Task: estimate the HSE06 result for LiPbIO6 in P312.
Answer: calculated lowest direct bandgap 3.29 eV

Task: estimate the HSE06 result for Rb2C2O4 in Pbam.
Answer: calculated lowest direct bandgap 4.69 eV

Q: What does HSE06 give for YBiV2O8 in I-4m2?
A: The calculated lowest direct bandgap is 4.38 eV.
When Bi0.5Y0.5VO4 (alloy, I41/amd) is measured, the band gap is 2.7 eV (diffuse reflectance onset).

Task: estimate the HSE06 result for AsOCl in P4/nmm.
Answer: calculated lowest direct bandgap 3.21 eV